DFT results

crystal	symmetry	case	theory	atomic volume [Å^3/atom]	experiment
ScGaAl2N4	P3m1	-	DFT (PBEsol)	12	-
delta-GaSe	-	(0001)-plane biaxial strain: -2.4%	CHGNet 0.3.0+D3(BJ) (machine-learned potential)	23	unstrained GaSe (P63mc): volume 24.41 Å³/atom (diffraction)
monoclinic PdPt$_{3}$GeSi$_{3}$	Pm, monoclinic	-	DFT (r2SCAN)	15	-
ZrTiO4	Cmmm	-	DFT (PBEsol)	11	-